{"compound": "GaAl3N4", "space_group": "P-43m, cubic", "system": "at 8 GPa", "method": "PBEsol", "static dielectric constant": 8.5}
{"compound": "ScNbO4", "space_group": "P-4m2, tetragonal", "system": "at 20 GPa", "method": "PBE", "change in volume [%]": -9.230}
{"compound": "Mg2ZnHgSTe3", "space_group": "Pmm2, orthorhombic", "system": "+1% biaxial strain in the (001) plane", "method": "r2SCAN", "longest distance from Zn to its first shell of neighbours [Å]": 2.638, "strain normal to the (001) plane [%]": -1.398}
{"compound": "LiCr4Ni3O12", "space_group": "Im-3, cubic", "method": "PBE+U", "volume [Å³ per atom]": 9.8}
{"compound": "GaSbN2", "space_group": "P3m1, trigonal", "system": "at 0.5 GPa", "method": "B3LYP", "calculated band gap [eV]": 0.89}
{"compound": "Cr2Ti2O7", "space_group": "C2/m, monoclinic", "method": "r2SCAN", "largest spin moment on one atom [μB]": 2.610}
{"compound": "ZrSn3S8", "space_group": "R-3m", "system": "+1.6% uniaxial strain along [0001]", "method": "PET-OMat-S (machine-learned potential)", "remark": "without LO-TO splitting", "highest zone-center phonon [cm⁻¹]": 312}
{"compound": "KNbS3", "space_group": "R3m, rhombohedral", "method": "LDA", "volume [Å³ per atom]": 22.2}
{"compound": "Ni4SiGe3", "space_group": "Pm, monoclinic", "method": "PBEsol", "volume [Å³ per atom]": 12.8}
{"compound": "Ba2SrTi3O9", "space_group": "Amm2", "method": "r2SCAN", "remark": "doubtful: it includes the strain energy of another functional's geometry", "formation energy [eV per atom]": -3.39}
{"compound": "cuprite (Cu2O)", "system": "+2.4% biaxial strain in the (001) plane", "method": "rigid-ion Morse (force field)", "lowest optical phonon at the zone centre (negative if imaginary) [cm⁻¹]": -60.11}
{"compound": "YScIn2N4", "space_group": "Cm, monoclinic", "method": "GLLB-SC", "hole mass (harmonic mean over directions) [m_e]": 0.688}
{"compound": "Zr5AlSiC3", "space_group": "R3m, rhombohedral", "method": "vdW-DF-C09", "volume [Å³ per atom]": 15.8}
{"compound": "Ta3VO10", "space_group": "Pm", "system": "-1% biaxial strain in the (001) plane", "method": "GLLB-SC", "calculated smallest direct gap [eV]": 2.905}
{"compound": "Hf3VWC5", "space_group": "R3m, rhombohedral", "method": "PBEsol", "volume [Å³ per atom]": 11.1}
{"compound": "galena (PbS)", "space_group": "Fm-3m", "system": "started as rocksalt", "method": "PBEsol", "shear modulus (Hill average) [GPa]": 33.17, "Young's modulus (Hill average) [GPa]": 84.10, "elastic constant C11 [GPa]": 149.0, "elastic constant C12 [GPa]": 15.95, "elastic constant C44 [GPa]": 19.98, "Poisson's ratio (Hill average)": 0.268, "measured": "shear modulus 33 GPa (cubic, polycrystal, 293 K, isotropic average from single-crystal data), Young's modulus 84 GPa (cubic, polycrystal, 293 K), C11 126 GPa (cubic, single crystal, 298 K), C12 29.8 GPa (300 K), C44 23 GPa (300 K), Poisson's ratio 0.27 (polycrystal, PECS sintered)"}
{"compound": "Ca2FePd2Sb4", "space_group": "I4/mmm, tetragonal", "method": "PBE", "largest spin moment on one atom [μB]": 2.170}
{"compound": "wurtzite AlSb", "space_group": "P63mc", "method": "PBEsol", "elastic Debye temperature [K]": 277.3, "measured": "AlSb (zincblende, F-43m): Debye temperature 292 K (300 K)"}
{"compound": "TaVFe2", "space_group": "P4/mmm, tetragonal", "method": "PBEsol", "density [g/cm³]": 11.44, "mean distance to the nearest neighbour [Å]": 2.474, "lattice constant a [Å]": 2.800, "lattice constant c [Å]": 6.363, "mean distance from the Fe site to its 13 nearest neighbours [Å]": 2.637}
{"compound": "Mo2SbS2", "space_group": "P2_1/m, monoclinic", "method": "PBE", "shortest distance from Mo to its first shell of neighbours [Å]": 2.359, "longest distance from Mo to its first shell of neighbours [Å]": 2.907}
{"compound": "α-Sn", "space_group": "Fd-3m, cubic", "system": "+1.5% uniaxial strain along [111]", "method": "r2SCAN", "density of states within about 0.2 eV of the Fermi level [states/eV per atom]": 0.031}
{"compound": "LiC", "space_group": "Immm, orthorhombic", "system": "+4.5% biaxial strain in the (001) plane", "method": "GW (G0W0@PBE)", "calculated smallest direct gap [eV]": 6.016}
{"compound": "Hf2ZrGeO8", "space_group": "P2/m, monoclinic", "system": "-1.5% biaxial strain in the (001) plane", "method": "r2SCAN", "electron effective mass [electron masses]": 0.56}
{"compound": "TiCrN2", "space_group": "P-6m2, hexagonal", "system": "at 4 GPa", "method": "PBEsol", "magnetic moment [μB per atom]": 0.21}
{"compound": "hexagonal GdH3O3", "method": "PBE", "lattice constant a [Å]": 6.415, "lattice constant c [Å]": 3.621, "density [g/cm³]": 5.359, "mean distance to the nearest neighbour [Å]": 1.187, "measured": "a = 6.3, c = 3.61 Å (hexagonal), density 5.56 g/cm³"}
{"compound": "TiWN", "space_group": "Cm, monoclinic", "system": "-0.75% biaxial strain in the (001) plane", "method": "r2SCAN", "volume [Å³ per atom]": 12.0}
{"compound": "SrHfO3", "space_group": "P4/mbm, tetragonal", "method": "WC", "volume [Å³ per atom]": 13.6}
{"compound": "anatase TiO2", "space_group": "I41/amd", "system": "-3% biaxial strain in the (100) plane", "method": "SevenNet-l3i5 (machine-learned potential)", "volume [Å³ per atom]": 11.3, "measured": "unstrained TiO2 (I41/amd): volume 12.01 Å³/atom (diffraction)"}
{"compound": "LiGaCl4", "space_group": "C2/m", "method": "PBE+D3(BJ)", "formation energy [eV per atom]": -1.44}
{"compound": "CoGe2", "space_group": "Cmce", "system": "+1% biaxial strain in the (001) plane", "method": "PBEsol", "longest distance from Co to its first shell of neighbours [Å]": 2.531, "strain normal to the (001) plane [%]": -0.667}
{"compound": "GeSi3O8", "space_group": "Cmmm, orthorhombic", "system": "-0.5% biaxial strain in the (001) plane", "method": "PBEsol", "lowest optical phonon at the zone centre (negative if imaginary) [cm⁻¹]": 198.3, "mean electronic relative permittivity": 3.663, "long-wavelength refractive index (mean over directions)": 1.914}
{"compound": "TiSn2HfO8", "space_group": "P-1, triclinic", "method": "MACE-MPA-0 (machine-learned potential)", "volume [Å³ per atom]": 12.1}